SrGaSiH (P3m1, #156)
functional: r2SCAN+D3(BJ)
cell volume per atom: 18.5 A^3/atom
lab value: volume = 19.00 Å³/atom (diffraction)

4H-germanium, started as P63/mmc
functional: PET-OMAD-S (machine-learned potential)
cell volume per atom: 22.8 A^3/atom
lab value: Ge (Fd-3m): volume = 22.63 Å³/atom (298 K, diffraction)

rock-salt strontium sulphide
functional: LDA
cell volume per atom: 25.8 A^3/atom
lab value: volume = 27.26 Å³/atom (diffraction)

zinc-blende aluminum arsenide (F-43m, #216), +1.5% biaxial strain in the (110) plane
functional: PBE
cell volume per atom: 24.1 A^3/atom
lab value: unstrained AlAs (F-43m): volume = 22.67 Å³/atom (diffraction)

AlBP2 (P3m1, #156), -1% biaxial strain in the (11-20) plane
functional: PBEsol
cell volume per atom: 15.5 A^3/atom

hcp zinc
functional: rSCAN
cell volume per atom: 14.1 A^3/atom
lab value: volume = 15.21 Å³/atom (diffraction)

antifluorite Mg2Sn (Fm-3m), at 3 GPa
functional: PBEsol
cell volume per atom: 24.1 A^3/atom
lab value: Mg2Sn (Fm-3m) at ambient pressure: volume = 25.73 Å³/atom (diffraction)

MgZnSe2 (P3m1, #156)
functional: PET-MAD-S 1.6 (machine-learned potential)
cell volume per atom: 24.5 A^3/atom

CoAs (P63/mmc)
functional: PBEsol
cell volume per atom: 13.2 A^3/atom
lab value: CoAs (Cmcm): volume = 13.43 Å³/atom (diffraction)

Na2Te (Fm-3m)
functional: PBE+D3(BJ)
cell volume per atom: 31.0 A^3/atom
lab value: volume = 32.60 Å³/atom (diffraction)

cassiterite (stannic oxide), -3% biaxial strain in the (001) plane
functional: PBEsol
cell volume per atom: 11.8 A^3/atom
lab value: unstrained SnO2 (P42/mnm): volume = 11.91 Å³/atom (diffraction)

purple plague (AuAl2) (Fm-3m), +1% biaxial strain in the (001) plane
functional: r2SCAN
cell volume per atom: 18.2 A^3/atom
lab value: unstrained AuAl2 (Fm-3m): volume = 18.00 Å³/atom (diffraction)